compound	space group	system	experimental value	functional	remark	result
InGa6P3As4	P1, no. 1	neutral Ga vacancy (V(Ga)) (site 6 of 6), 28-atom cell, from the pure elements	-	PET-MAD-S 1.6 (machine-learned potential)	-	formation energy E_f 4.0 eV
zinc aluminate spinel	Fd-3m, no. 227	vanadium replacing Zn, 1 in 8	-	r²SCAN	-	lattice parameter a 8.098 Å; average distance from the impurity site to the 4 nearest atoms 1.997 Å; relative variation of the volume per atom 0.723 %
intermetallic Zn2InAl2 (1 0 0) surface	I4/mmm, no. 139	4.0 Å film	-	PBEsol	-	work function Φ 4.3 eV
Ti2GaC MAX phase	-	Pb replacing Ti (Pb(Ti)), 1 in 16	-	HSE06	-	density of electronic states g(E) within roughly 0.4 eV on either side of the Fermi level 0.250 states/eV per atom
3C-silicon carbide	F-43m, no. 216	-	band gap = 2.3 eV	r2SCANh	-	calculated maximum gap around the Fermi energy 2.285 eV; calculated highest occupied to lowest unoccupied eigenvalue gap 2.285 eV
intermetallic PtAu4Ag (1 1 0) surface	Cmc21, no. 36	8.4 Å film	-	LDA	doubtful: it includes the strain energy of another functional's geometry	surface energy 1.5 J/m2
lanthanum yttrium nickel germanide LaYNi2Ge4	Amm2, no. 38	(1 1 0)-oriented surface, 7.4 Å film	-	MS-B86bl	-	density of electronic states g(E) within roughly 0.2 eV on either side of the Fermi level 0.573 states/eV per atom
ordered GaTe0.625S0.375	Pm, no. 6	-	-	PET-OMAD-S+D3(BJ) (machine-learned potential)	-	formation energy -0.4 eV/atom
intermetallic IrRh2Pt	P4/mmm, no. 123	Mn replacing Rh (Mn(Rh)), 1 in 16	-	r²SCAN	doubtful	net spin magnetic moment per cell 1.831 μB
YBiO2I2	P4mm, no. 99	atomically thin sheet, 2 layers	-	r2SCAN+D3(BJ)	doubtful	ionization energy 6.5 eV
titanium vanadium niobium oxide TiV2NbO8	Pm, no. 6	-	-	PBEsol	-	average distance between V and its 5 nearest neighbours 1.883 Å
In2S2Se	R-3m, no. 166	atomically thin sheet, 2 layers	-	HSE06+D3	doubtful: the cells may differ in a second way, such as a distortion that only some of them made, so their differences needn't come from the stated change	EA 5.2 eV